formula, symmetry, system, functional, remark, result, experiment
WMo3S5Se3, "Cm, No. 8", "Re_Mo (site 1 of 3), 1/6 substitution", PBE, doubtful: it includes the strain energy of another functional's geometry, substitution energy 1.84 eV, -
LaYO2I2, "Imma, No. 74", -, r2SCAN+rVV10, -, volume 25.1 Å³/atom, -
Ag2SiTeO6, "R3, No. 146", "Bi_Si, 1/4 substitution", r2SCAN, doubtful, net spin moment of the cell 1 μB, -
monoclinic gallia(100), -, film thickness 17.9 Å, PBEsol, -, surface energy 0.59 J/m2, -
HgZnS2, P3m1, -, PET-MAD-S 1.6 (machine-learned potential), -, bulk modulus 63 GPa, -
LiAlO2, P41212, "(001) surface, 14.1 Å film", PBEsol, -, surface energy 1.71 J/m2, -
rock-salt ScS, Fm-3m, "(110) surface, 3.6 Å film", CHGNet 0.3.0 (machine-learned potential), -, surface energy 0.63 J/m2, -
Mg6Te5Se, "P31m, No. 157", -, PBEsol, -, static permittivity 7.9, -
GeSi2N4, "Pm, No. 6", "V_N[0] (site 3 of 8), supercell of 28 atoms", PBEsol, -, calculated widest gap near the Fermi level 1.006 eV; calculated gap between filled and empty levels 0.000 eV, -
TaSbV2O10, P4, -, PBEsol, -, lattice constant a 6.735 Å; lattice constant c 3.914 Å, -
ordered AlP0.5As0.5(11-20), "R3m, No. 160", film thickness 13.8 Å, PW91, doubtful: it includes the strain energy of another functional's geometry, surface energy 0.80 J/m2, -
Au3CuSn4, C2/m, "(100) surface, 16.1 Å film", PBEsol, -, density of states within about 0.2 eV of the Fermi level 0.443 states/eV per atom, -
GaAl4Sb5, R3m, -, BLYP+D3, doubtful: it includes the strain energy of another functional's geometry, energy of formation -0.37 eV/atom, -
Mg5ZnO6, Amm2, "neutral Mg vacancy (site 2 of 5), 48-atom cell", r2SCAN, "doubtful: the moment doesn't fit the electron count, so bands are partly filled on this k-mesh", net spin moment of the cell 1.101 μB; largest spin moment on one atom 0.202 μB, -
Ge3N4, P31c, "O substituting for N (site 1 of 4), 1 in 16", PBE, doubtful: it includes the strain energy of another functional's geometry, substitution energy -0.62 eV, -
PZT 50/50, "I4mm, No. 107", "N_O (next to 1 Zr), 1/18 substitution", PW91+U, "doubtful: the moment doesn't fit the electron count, so bands are partly filled on this k-mesh", net spin moment of the cell 0.751 μB; largest spin moment on one atom 0.383 μB, -
ordered In0.75Ga0.25Se, "P3m1, No. 156", "Ge_In (site 2 of 3), x_Ge = 16.7%", PBE+D3(BJ), -, lattice constant a 3.970 Å; lattice constant c 16.32 Å; mean distance from the doped site to its 4 nearest neighbours 2.524 Å; change in volume per atom -0.652 %, -
Cd5S2Se2Te, Imm2, -, PET-OMAD-S (machine-learned potential), -, lowest optical phonon at the zone centre (negative if imaginary) 30.08 cm⁻¹, -
SiO2, Pna21, "(100) surface, 12.7 Å film", PBEsol, -, ionization energy 6.93 eV, SiO2 (amorphous): ionisation energy 9.4 eV
ordered Sn0.375Si0.625, "P3m1, No. 156", "B_Si (site 3 of 5), 1/20 substitution", PBE, -, substitution energy 0.54 eV, -
In4Al4AsP3Sb4, R3m, -, SevenNet-l3i5+D3(BJ) (machine-learned potential), -, energy of formation -0.18 eV/atom, -
2H-tungsten disulphide, -, "sheet, number of layers: 4", rev-vdW-DF2, -, ionization energy 5.38 eV, "WS2 (R3m): ionisation energy 5.74 eV (film, 1 layer)"
TaWS3Te, "P3m1, No. 156", "S_Te[0], supercell of 24 atoms", rev-vdW-DF2, -, mean outward shift of the defect site's first shell of neighbours -0.052 Å; largest shift of a host atom 0.058 Å, -
CoNi2Si6, "Immm, No. 71", "Sb_Si (next to 2 Co and 2 Ni), 1/24 substitution", LDA, -, density of states within about 0.4 eV of the Fermi level 0.210 states/eV per atom, -
LiCl, -, "(110) film, about 7 Å thick", r2SCAN, -, calculated smallest direct gap 5.937 eV, -
Si3Ge, Imm2, -, PBE, -, calculated smallest direct gap 0.419 eV, -
β-digallium triselenide(010), "Cc, No. 9", film thickness 17.5 Å, PBE, -, ionization energy 5.26 eV, -
ordered Zr0.5Ti0.5O2(001), "I41/a, No. 88", film thickness 7.8 Å, PBE, -, calculated band gap 3.06 eV, "bulk Zr0.5Ti0.5O2 (alloy, Pbcn): band gap 3.65 eV (diffuse reflectance at room temperature)"
InScO3, "R32, No. 155", "V_Sc[0], 40-atom supercell, referenced to the pure elements", MACE-MPA-0+D3(BJ) (machine-learned potential), -, defect formation energy 12.90 eV, -
TlGaSeTe, "R3m, No. 160", "sheet, number of layers: 4", PBE+D3, -, calculated band gap 0.00 eV, -
TiMoN(100), "I-4m2, No. 119", film thickness 8.5 Å, LDA, -, calculated band gap 0.00 eV, -
wurtzite gallium antimonide(11-20), -, film thickness 4.3 Å, PBE+D3(BJ), doubtful: it includes the strain energy of another functional's geometry, surface energy 0.57 J/m2, -